{"compound": "CaHgTi2O6", "space_group": "#26", "method": "DFT (r2SCAN)", "volume [Å³/atom]": 11.4}
{"compound": "Li3Sc4Ni4Zn3Sb7", "space_group": "#146", "method": "hybrid DFT (HSE06)", "net magnetic moment [μB/atom]": 0.00}
{"compound": "GeN2S2O8F6", "space_group": "#12", "method": "rev-vdW-DF2", "net magnetic moment [μB/atom]": 0.00}
{"compound": "strontium dithionate", "space_group": "#166", "system": "(12-32) facet", "method": "DFT (r2SCAN)", "remark": "perhaps lowered by a distortion", "surface energy [J/m2]": 0.13}
{"compound": "RbLu7Ga6Si2O24", "space_group": "#5", "system": "(110) facet", "method": "DFT (r2SCAN)", "remark": "may be polar", "surface energy [J/m2]": 0.98}
{"compound": "HfTa8MoGa2", "space_group": "Cccm", "system": "(001) surface", "method": "DFT (r2SCAN)", "work function [eV]": 3.94}
{"compound": "LaAlN2", "space_group": "C2/c", "method": "HSE06, of the electrons alone, at long wavelengths", "birefringence": 0.030, "refractive index": 2.434}
{"compound": "Th2CoB10", "space_group": "#55", "method": "DFT (r2SCAN)", "volume [Å³/atom]": 10.1, "experiment": "volume 10.16 Å³/atom (diffraction)"}
{"compound": "Co3Ge3Si4", "space_group": "Im-3m", "system": "(321) surface, no spin", "method": "DFT (r2SCAN)", "surface energy [J/m2]": 1.29}
{"compound": "CaLu3AlSiO9", "space_group": "#14", "method": "DFT (r2SCAN)", "net magnetic moment [μB/atom]": 0.00}
{"compound": "SrGe7N10", "space_group": "#7", "system": "(011) facet", "method": "DFT (r2SCAN)", "remark": "may be polar", "surface energy [J/m2]": 1.53}
{"compound": "ScTiAu4", "space_group": "#123", "method": "DFT (r2SCAN)", "density [g/cm³]": 13.89, "energy above competing phases [meV/atom]": 6, "cohesive energy [eV/atom]": 4.41, "states at Fermi level [per eV per atom]": 0.34}
{"compound": "MgPd3B", "space_group": "I4/mcm", "method": "DFT (r2SCAN)", "volume [Å³/atom]": 14.2}
{"compound": "FeNi2", "space_group": "#65", "system": "(100) facet", "method": "DFT (r2SCAN)", "surface energy [J/m2]": 2.46}
{"compound": "BPH2", "space_group": "#156", "method": "hybrid DFT (HSE06)", "calculated least direct gap [eV]": 5.34}
{"compound": "LaAg4Cd7", "space_group": "#88", "method": "DFT (PBEsol)", "density [g/cm³]": 9.12, "energy above competing phases [meV/atom]": 22, "states at Fermi level [per eV per atom]": 0.48}